| Compound | Space group | System | Method | Remark | Result | measured |
|---|---|---|---|---|---|---|
| RuO2 | C2/m | (100) surface, 13.8 Å film | r²SCAN | - | workfunction 5.8 eV | RuO2 (P42/mnm): work function = 5 eV |
| orthorhombic LaInO3 | Pnma | Na substituting for In, 1 in 8 | PBEsol | - | calculated largest eigenvalue gap in the neighborhood of the Fermi level 3.152 eV; calculated ε(lowest unoccupied) − ε(highest occupied) 0.000 eV | - |
| iridium(III) sulfide(010) surface | Pbcn, #60 | 6.0 Å slab | PBEsol | - | workfunction 5.3 eV | - |
| aluminum tetraoxycarbide | Cmc21, #36 | substitutional Cl impurity at the C site, 1 of 4 replaced | r²SCAN+D3(BJ) | - | ΔE_sub 3.2 eV | - |
| Cd4Sn2Se3S5 | Pm | - | HSE06 | - | density ρ 4.538 g/cm^3; mean nearest-neighbor separation 2.472 angstrom; length of lattice vector a 6.873 angstrom; b-axis length 8.603 angstrom; cell length c 6.933 angstrom; β (conventional cell) 104.6 degrees | - |
| SrMgGaGe2 | I-4m2 | (100) surface, 4.3 Å film | HSE12s | - | workfunction 3.5 eV | - |
| RhPt2B(100) surface | Pmmn, #59 | 4.2 Å slab | HSE06 | - | workfunction 5.0 eV | - |
| Zn2AlNO2(100) surface | Cmc21, #36 | 4.7 Å slab | N12-SX | - | electron affinity χ 2.5 eV | - |
| β-NbPt3 | - | substitutional Ag impurity at the Nb site (site 2 of 2), 1 of 8 replaced | r²SCAN | - | density of states N(E) averaged over approximately EF ± 0.4 eV 0.580 states/eV per atom | - |
| barium ruthenate | Imma, #74 | - | PBEsol | doubtful | total magnetic moment per atom 0.3 μ_B/atom | BaRuO3 (3C cubic perovskite, Pm-3m): saturation moment per atom = 0.16 μB |
| Au3Sb2 | Ibam | (010) surface, 22.7 Å film | SCAN+rVV10 | - | density of states N(E) averaged over approximately EF ± 0.2 eV 0.426 states/eV per atom | - |
| Ga5BAs6 | P1, #1 | substitutional Si impurity at the B site, 1 of 4 replaced | HSE06 | - | calculated largest eigenvalue gap in the neighborhood of the Fermi level 0.627 eV; calculated ε(lowest unoccupied) − ε(highest occupied) 0.000 eV | - |